Computed values

Within HSE, B3 N2 P1 (I-4m2) is found to have a calculated band gap Eg of 2.24 eV.
Ge1 I6 Mn2 (P-31m) was studied in r2SCAN+rVV10 (remark: not the ground state), where its calculated band gap Eg equals 2.31 eV.
The (010) face of As3 B1 Ga3 N1 (Cm) (9.1 Å thick) was studied in r²SCAN, where its calculated band gap Eg equals 0.84 eV.
AgAu7CuSn2 (Cm) was studied in HSEsol, where its calculated band gap Eg equals 0.00 eV.
Within HSE12, Ag3 Pd1 Si4 Zn2 (C2) is found to have a calculated band gap Eg of 0.00 eV.
Within GGA-PBEsol, ThCr2Si2-type ErFe2Ge2 is found to have a calculated band gap Eg of 0.00 eV. Experiment gives ErFe2Ge2 (I4/mmm) a band gap of 0 eV (metallic, no gap).
Within r2SCAN+D3(BJ)-ATM, the (11-20) face of As1 O1 Y1 Zn1 (R-3m) (3.9 Å thick) is found to have a calculated band gap Eg of 1.91 eV. Experiment gives bulk As1 O1 Y1 Zn1 (P4/nmm) a band gap of 1.9 eV (optical).
Within HSEsol, a thin (001)-oriented layer of Ag1 Au1 In1 (≈9 Å thick, Au → Sn substitution at the outermost Au sites) is found to have a calculated band gap Eg of 0.00 eV.